[PBEsol] ordered InAs0.25Sb0.75 in R3m, #160: mean atomic volume = 33.0 Å³/atom
[rigid-ion Morse (force field)] titanium orthosilicate (TiSiO4) in Cmmm, #65, at 10 gigapascals: mean atomic volume = 9.1 Å³/atom
[r²SCAN+D4] ordered Mg0.4Zn0.6S0.8Se0.2 in I-4m2, #119: mean atomic volume = 21.2 Å³/atom
[PET-OMAD-S (machine-learned potential)] wurtzite indium antimonide: mean atomic volume = 34.6 Å³/atom [experiment: InSb (F-43m): volume = 33.98 Å³/atom (diffraction)]